Simulation summary

According to HSE12s, Sc2Co3Si [#194] has an atomic volume of 13.2 A^3/atom. Experimentally, it has a volume of 13.96 Å³/atom (diffraction).